DFT results

[PBE] LaIrH₆ (space group R-3m): calculated direct band gap = 2.32 eV
[r²SCAN+U] nickel trifluoride (NiF₃) (space group P2₁/c): calculated direct band gap = 0.37 eV
[HSE06] Ca2CdN2 (space group I4/mmm): calculated direct band gap = 1.73 eV
[HSE06] CsLaS₂ (space group R3m): calculated direct band gap = 3.70 eV
[HSEsol] RbLiAl₂Se₄ (space group Pma2): calculated direct band gap = 3.23 eV, density ρ = 3.39 g/cc, formation energy ΔE_cp relative to the most competing phases = 97 meV/atom
[HSE06] bismuth telluride iodide (BiTeI) (space group P3m1): calculated direct band gap = 1.62 eV [measured: BiTeI (P-3m1): band gap 0.38 eV]
[r²SCAN] LTB (Li₂B₄O₇) (space group Pmn2₁): calculated direct band gap = 6.97 eV [measured: Li2B4O7 (I41cd): optical gap 7.3 eV (absorption edge)]
[HSE06] CuSiO3 (space group Pmma): calculated direct band gap = 4.56 eV [measured: CuSiO3 (dehydrated dioptase, R-3): band gap 3.52 eV (powder, 300 K, UV-VIS reflectance)]
[HSE06] CsTlSn₂Te₆ (space group P1): calculated direct band gap = 1.57 eV
[r²SCAN] Al₂Ti₂O₇ (space group Cm): calculated direct band gap = 2.92 eV
[HSE06] TmAgTe₂ (space group R3m) (remark: 4f levels left out): calculated direct band gap = 2.50 eV
[HSE06] Rb₂CaPbBr₆ (space group P4/m): calculated direct band gap = 3.59 eV
[HSE06] thallium(I) carbonate (Tl₂CO₃) (space group C2/m): calculated direct band gap = 4.02 eV
[HSE06] lutetium oxychloride (LuOCl) (space group P4/nmm): calculated direct band gap = 6.16 eV, density ρ = 6.69 g/cc, formation energy ΔE_cp relative to the most competing phases = 73 meV/atom
[HSE06] Cs₂SnSe₃ (space group Cmcm): calculated direct band gap = 1.35 eV
[HSE06] CsSn (space group P4₂/nmc): calculated direct band gap = 1.67 eV
[r²SCAN+rVV10] BaO2·2H2O (space group Cmm2): calculated direct band gap = 4.19 eV
[r²SCAN+U] K₂CoPdF₆ (space group P4/mbm): calculated direct band gap = 2.07 eV
[r²SCANh] Ba2GeS4 (space group Pnma): calculated direct band gap = 3.44 eV, density ρ = 4.11 g/cc, formation energy ΔE_cp relative to the most competing phases = 18 meV/atom [measured: density 4.15 g/cm³ (orthorhombic)]
[HSE06] wurtzite indium(III) antimonide: calculated direct band gap = 0.37 eV [measured: InSb (cubic, F-43m): band gap 0.18 eV (300 K)]
[HSE06] KLiS (space group P6₃/mmc): calculated direct band gap = 3.83 eV
[r²SCAN] MnNbO₄ (space group P2₁/c): calculated direct band gap = 1.24 eV
[r²SCAN] BaCdGeS₄ (space group I-4): calculated direct band gap = 2.46 eV [measured: BaCdGeS4 (orthorhombic, Fdd2): band gap 2.58 eV]
[r²SCAN+rVV10] Bi2Hf5S13 (space group C2/m): calculated direct band gap = 1.49 eV
[HSE06] Ba₂Be₂HfO₆ (space group R-3m): calculated direct band gap = 6.33 eV, density ρ = 6.41 g/cc
[r²SCAN+D4] SCl4F2 (space group I-4): calculated direct band gap = 2.96 eV
[HSE06] SrHgSiTe₄ (space group C2): calculated direct band gap = 0.87 eV
[HSE06] PdPtI₄ (space group C2/c): calculated direct band gap = 1.71 eV
[HSE06] RbBe₂CN₃ (space group C2): calculated direct band gap = 2.63 eV
[HSE06] barium zirconium borate (BaZr(BO₃)₂) (space group R-3m): calculated direct band gap = 5.76 eV, density ρ = 4.36 g/cc, formation energy ΔE_cp relative to the most competing phases = 12 meV/atom
[HSE06] Mg₂HgAs₂ (space group P3m1): calculated direct band gap = 0.43 eV
[r²SCAN] Cu2O(OH)F (space group Cc): calculated direct band gap = 1.56 eV